{"formula": "Ni12AsP2", "sg": "Pm", "xc": "DFT-PBE", "unit-cell parameter a [Å]": 4.485, "length of lattice vector b [Å]": 6.691, "lattice parameter c [Å]": 5.735, "conventional unit cell angle β [°]": 93.60}
{"formula": "LiC", "sg": "Immm", "xc": "DFT-r2SCAN", "unit-cell parameter a [Å]": 3.610, "length of lattice vector b [Å]": 4.822, "lattice parameter c [Å]": 5.358, "crystallographic density Dx [g/cm3]": 1.349, "average nearest-neighbour interatomic distance [Å]": 1.723, "measured": "a = 3.652, b = 4.831, c = 5.434 Å (diffraction, on the paper's own axes), density 1.3 g/cm³ (orthorhombic)"}